First-principles data

SrY2Ni4Ga2(1 1 0) surface (C2/m), 7.6 Å film
functional: r2SCAN+rVV10
density of states within about 0.2 eV of the Fermi energy: 0.791 states/eV per atom

SrPtIn (P31m), Sn on the In site, 1 in 9
functional: r2SCAN meta-GGA
a-axis lattice constant: 7.671 angstrom
c: 4.309 angstrom
mean dopant-site bond length (CN = 12): 3.237 angstrom
volumetric strain based on volume per atom: -0.115 %

Chevrel-phase Mo6AgSe8, neutral Ag-on-Se antisite defect (next to 1 Ag and 3 Mo), 30-atom cell, from the pure elements
functional: HSE06 hybrid DFT
remark: doubtful: it includes the strain energy of another functional's geometry
defect formation energy: 2.41 eV

B20 PtAl
functional: r2SCAN meta-GGA
a-axis lattice constant: 4.879 angstrom
mass density: 12.70 g cm⁻³
mean nearest-neighbour distance: 2.603 angstrom
mean interatomic distance between platinum and its 7 nearest neighbouring atoms: 2.611 angstrom
experiment: a = 4.863 Å (FeSi type, powder XRD with LaB6 standard), density 12.8 g/cm³ (X-ray)

Cs4AuCuAs2 (C2/m), neutral missing Au atom, 32-atom cell
functional: r2SCAN meta-GGA
average outward relaxation of the first-neighbor shell around the defect: -0.034 angstrom
maximum displacement of a host atom from its unrelaxed position: 0.418 angstrom

Cu2Ti3O8 (C2/m), Zr on the Ti site (site 1 of 2), 1 in 6
functional: r2SCAN meta-GGA
remark: not the ground state
a-axis lattice constant: 9.928 angstrom
b: 5.801 angstrom
c: 5.255 angstrom
mean dopant-site bond length (CN = 6): 2.095 angstrom
volumetric strain based on volume per atom: 4.814 %

Sr5AgO6(0 1 0) surface (C2/m), 10.5 Å film
functional: GGA-PBEsol
computed band-gap energy: 0.00 eV

HfWMo2Si8 (Cmmm), neutral interstitial C atom, 24-atom cell, from the pure elements
functional: MACE-MPA-0 (machine-learned potential)
defect formation energy: 3.04 eV

RuIr2Co (I4/mmm), (100) surface, 3.7 Å film
functional: HSE06 hybrid DFT
density of states within about 0.2 eV of the Fermi energy: 0.591 states/eV per atom
DOS spin polarization near EF: 13.31 %
maximum atom-resolved spin moment: 2.225 Bohr magnetons

GaInAs2(1 1 0) surface (Pmc2_1), 7.2 Å film
functional: r2SCAN meta-GGA
ionization potential: 5.18 eV

tantalum diboride (P-3m1), Y on the Ta site, 1 in 18
functional: r2SCAN meta-GGA
density of states within about 0.4 eV of the Fermi energy: 0.296 states/eV per atom

Co2Pt2NiAl(1 1 0) surface (P4mm), 5.7 Å film
functional: r2SCAN meta-GGA
maximum atom-resolved spin moment: 2.286 Bohr magnetons

RuIr2Co2(10-10) surface (P-3m1), 6.9 Å film
functional: r2SCAN meta-GGA
remark: doubtful: it includes the strain energy of another functional's geometry
γ_surf: 2.89 J/m²

HfAu2In (Fm-3m), Sn substituting for In, 1 in 8
functional: r2SCAN meta-GGA
remark: doubtful
ΔE_sub: 0.83 eV

L21 YAg2In(1 1 0) surface, 9.7 Å film
functional: HSE06 hybrid DFT
computed band-gap energy: 0.00 eV

TiCo6Al5 (Cmmm), neutral Al vacancy (site 3 of 3), 36-atom cell
functional: HSE12s
density of states within about 0.4 eV of the Fermi energy: 0.222 states/eV per atom

Ti5Nb(0 1 0) surface (Amm2), 6.5 Å film
functional: GGA-PBEsol
γ_surf: 1.98 J/m²

Au5Ag6Cu (Immm), neutral missing Au atom (site 3 of 3), 36-atom cell
functional: GGA-PBEsol
density of states within about 0.4 eV of the Fermi energy: 0.273 states/eV per atom

TiMo3Se2Te6 (P3m1), Cl on the Te site (site 1 of 6), 1 in 18
functional: r2SCAN+rVV10
a-axis lattice constant: 3.520 angstrom
c: 27.48 angstrom
mean dopant-site bond length (CN = 3): 2.492 angstrom
volumetric strain based on volume per atom: -1.098 %

δ-AuSn (P6_3/mmc), Zn on the Au site, 1 in 16
functional: r2SCAN meta-GGA
density of states within about 0.4 eV of the Fermi energy: 0.320 states/eV per atom

GaAl7As8 (Amm2), Hg on the Al site (site 4 of 4), 1 in 21
functional: AM05
remark: doubtful: it includes the strain energy of another functional's geometry
ΔE_sub: 1.27 eV

HfSnS4 (C2/m), neutral S interstitial, 36-atom cell, from the pure elements
functional: MACE-MPA-0+D3(BJ) (machine-learned potential)
defect formation energy: 0.72 eV

TiV3(0 0 1) surface (Cmcm), 10.5 Å film
functional: vdW-DF-cx
density of states within about 0.2 eV of the Fermi energy: 1.627 states/eV per atom

TiRuIrSn (I-4m2), neutral Ir-on-Ru antisite defect, 32-atom cell, from the pure elements
functional: optB88-vdW
remark: doubtful: it includes the strain energy of another functional's geometry
defect formation energy: -0.13 eV